DFT results

G0W0@r²SCAN run on Ba2ZrSnO6 (Fm-3m) finished: calculated G0W0 band gap to which the spectrum is shifted = 6.39 eV, one-shot GW band gap = 6.39 eV; vs experiment: BaZr0.5Sn0.5O3 (alloy, Pm-3m): band gap 4.2 eV (UV-vis diffuse reflectance at room temperature)
r²SCAN run on ZrNiSi (Pnma) finished: current spin polarization (I_maj − I_min)/(I_maj + I_min) = 0.0 %, ωp,min over all directions = 1.03 eV, plasma frequency maximized over polarization directions = 1.31 eV, resistivity scaling figure of merit ρ0 × λ = 93.8 10⁻¹⁶ Ω m², ρλ figure of merit along the optimum axis = 76.3 10⁻¹⁶ Ω m², product of bulk resistivity and mean free path along the least favourable axis = 126.5 10⁻¹⁶ Ω m²
r²SCAN run on KIr2B2 (I4/mmm) finished: net magnetic moment μ = 0.0 μB per atom
r²SCAN+rVV10 run on cubic antiperovskite Sr3PbO finished: mean atomic volume = 27 Å3/atom; vs experiment: volume 27.32 Å³/atom (diffraction)
r²SCAN+rVV10 run on Rh2IrPt4Cu2 (I4/mmm) finished: ρ_calc = 17.40 g/cm³, E_compound − E_competing phases = 19 meV atom⁻¹, atomisation energy per atom = 5.87 eV per atom, density of states at the Fermi energy = 0.98 per eV per atom
r²SCAN+rVV10 run on LiMgAs (F-43m) finished: mean atomic volume = 19 Å3/atom
r²SCAN run on ScFe2Ir5 (I4/mmm) finished: net magnetic moment μ = 0.0 μB per atom
r²SCAN, of the electrons alone, at long wavelengths run on LiIn2Te3I (Cm) finished: birefringence = 0.187, RI = 2.522
r²SCAN run on La4URu2 (C2/c) finished: ρ_calc = 8.19 g/cm³, atomisation energy per atom = 5.12 eV per atom, density of states at the Fermi energy = 0.825 per eV per atom
r²SCAN+rVV10 run on 1T-Sc2CCl2 finished: ρ_calc = 3.18 g/cm³, E_compound − E_competing phases = -59 meV atom⁻¹, atomisation energy per atom = 5.63 eV per atom
r²SCAN+rVV10 run on TaCO4 (Cmmm) finished: static k value = 18
r²SCAN with spin-orbit coupling run on TlCuHgI4 (I-4) finished: uniaxial spin fraction at the CB edge (r2SCAN) = 50 %, r²SCAN spin-splitting energy ΔE at the CBM = 6 meV, r2SCAN share of the spin texture along one axis near the VBM = 50 %, VB-edge spin splitting Δv from r2SCAN = 55 meV, r2SCAN valence-band split-off energy = 0.250 eV
r²SCAN run on Ga3AsS3 (Amm2) finished: calculated band gap Eg = 1.6 eV
r²SCAN run on sodium tetrafluoroaurate(III) (NaAuF4) (I4/mcm), temperature: 300 finished: largest eigenvalue of κ_lat (r2SCAN, phonon BTE, T = 300 K) = 1.64 W/m-K, 300 K lattice thermal conductivity (LTC) in the lowest-κ direction from r2SCAN Boltzmann transport calculations = 1.49 W/m-K, κL,max/κL,min at room temperature (r2SCAN, BTE) = 1.11, r2SCAN-BTE orientationally averaged lattice thermal conductivity at room temperature in the isotopically pure limit = 1.54 W/m-K, r2SCAN BTE mode-averaged phonon linewidth normalized by frequency at room temperature = 5.1 %, ratio of coherence conductivity κc to total lattice thermal conductivity κL at room temperature (BTE with the r2SCAN functional) = 16 %
r²SCAN+rVV10 run on KZnPS4 (I-4) finished: mean atomic volume = 24 Å3/atom
GGA-PBE run on MgAlSi (Pnma) finished: E_f = 0.0 eV per atom
r²SCAN run on CaZnF4 (I41/a) finished: K0 = 78 GPa
GGA-PBEsol run on NaSnTa2S4 (P3m1) finished: bulk resistivity at room temperature = 41 μΩ-cm
r²SCAN+D4 run on AcSbTe4 (P4mm) finished: mean atomic volume = 33 Å3/atom
r²SCAN+rVV10 run on yttrium metaborate (YB3O6) (C2/c) finished: ρ_calc = 3.81 g/cm³, E_compound − E_competing phases = 6 meV atom⁻¹, atomisation energy per atom = 7.05 eV per atom
r²SCAN+rVV10, from the optical spectrum run on Lu6SbTe5 (P-3m1) finished: plasma frequency of the conduction electrons = 4.97 eV
r²SCAN+rVV10 run on Na2Li4S3 (Amm2) finished: E_f = -1.4 eV per atom
r²SCAN run on Zr3Os (P4/mmm) finished: mean atomic volume = 20 Å3/atom
r²SCAN run on K2Li4Cu9Si5 (P4/nmm) finished: ρ_calc = 4.09 g/cm³, E_compound − E_competing phases = 49 meV atom⁻¹, atomisation energy per atom = 3.47 eV per atom, density of states at the Fermi energy = 0.30 per eV per atom
r²SCAN run on lithium borocarbide (LiBC) (P63/mmc) finished: EB of the lowest-lying exciton with ionic screening included = 0.0093 eV, radius of the lowest excitonic state with phonon screening = 50.9 angstrom, relative lowering of the ground-state exciton binding energy by lattice polarization = 54 %, phonon energy at which the cumulative ionic screening reaches 90% of its total = 158 meV
HSE run on plumbous sulfate (PbSO4) (I41/a) finished: calculated band gap Eg = 5.4 eV
r²SCAN+rVV10 run on PdSeCl (P42/mmc) finished: net magnetic moment μ = 0.0 μB per atom
r²SCAN+rVV10 run on rubidium azide (RbN3) (P4/mmm) finished: E_f = -0.2 eV per atom; vs experiment: RbN3 (I4/mcm): formation enthalpy -0.2929 kJ/mol (thermochemical measurement)
r²SCAN+D4 run on NH4GaF3 (Fm-3m) finished: mean atomic volume = 9 Å3/atom
r²SCAN+rVV10 run on Hg2SnCl4 (I4/m) finished: E_f = -0.7 eV per atom
HSE run on K2Na2Ag2Se3 (I4mm) finished: E_f = -0.9 eV per atom
r²SCAN+rVV10, from the optical spectrum run on Sc6RhTe2 (P-62m) finished: plasma frequency of the conduction electrons = 2.02 eV